First-principles data

BeCN2 [I-4m2], (100) surface, 8.9 Å film by MGGAC → computed electronic band gap 5.0 eV
monoclinic Zn₂Cd₃STe₄ [Cm] by DFT-HSE06 → computed electronic band gap 1.5 eV
monoclinic ordered In₀.₅Al₀.₅P [Cm] by DFT-HSE06 → computed electronic band gap 2.2 eV; vs measured: In0.5Al0.5P (zincblende random alloy, F-43m): smallest direct gap 2.6 eV (film, low-temperature optical absorption)
alpha-RbN₃ by DFT-r2SCAN → computed electronic band gap 4.7 eV
orthorhombic CsRb₂TaS₂Se₂ [Fmm2] by DFT-HSE06 → computed electronic band gap 3.4 eV
tetragonal Zr₂TiNb₂N₅(110) slab [I4mm], 6.6 Å film by HSE12s → computed electronic band gap 0.0 eV
tetragonal ordered GaP₀.₂As₀.₈(100) slab [I-4m2], 7.9 Å film by DFT-HSE06 → computed electronic band gap 1.7 eV; vs measured: bulk GaP0.2As0.8 (alloy, F-43m): band gap 1.65 eV (300 K, direct, electroreflectance)
tetragonal NaAlSe₂ [I-42d] by GW (G₀W₀@HSE06) → computed electronic band gap 4.6 eV
tetragonal IrRh₄(110) slab [I4/m], 8.5 Å film by DFT-HSE06 → computed electronic band gap 0.0 eV
orthorhombic MgHg₂S₃ [Cmc2₁] by DFT-HSE06 → computed electronic band gap 1.7 eV
tetragonal CrRh(110) slab [P4/mmm], 9.2 Å film by DFT-r2SCAN → computed electronic band gap 0.0 eV
Ni2GaS3 [Cc], (010) surface, 5.4 Å film by HISS → computed electronic band gap 0.0 eV
trigonal ordered InTe₀.₅Se₀.₅ [P-3m1], 2D sheet, 2 layers by GW (G₀W₀@r2SCAN) → computed electronic band gap 2.0 eV
orthorhombic CoSn₄ [Ccce] by N12 → computed electronic band gap 0.0 eV
tetragonal SrPdTe(110) slab [I4₁md], 9.4 Å film by DFT-HSE06 → computed electronic band gap 1.1 eV
tetragonal CaIr₄Si₂(001) slab [P4₂/mnm], 9.6 Å film by DFT-HSE06 → computed electronic band gap 0.0 eV